Calculated properties

GGA-PBEsol run on AgCu3Co2Bi2 (space group R3m), on the lattice of AgCu3Co2Sn2 finished: net magnetization = 0.10 μ_B/atom
revPBE run on Heusler Co2FeGe (space group #225) finished: net magnetization = 1.44 μ_B/atom [experiment: saturation moment per atom 1.525 μB (polycrystal, magnetometry)]
GGA-PBEsol run on L12 FeNi3 finished: net magnetization = 1.19 μ_B/atom [experiment: saturation moment per atom 1.2 μB (Cu3Au type, ordered, approximate)]
GGA-PBE run on FePd (space group #221) (remark: not the ground state) finished: net magnetization = 1.71 μ_B/atom [experiment: FePd (alloy, Fm-3m): saturation moment per atom 1.685 μB (magnetic induction)]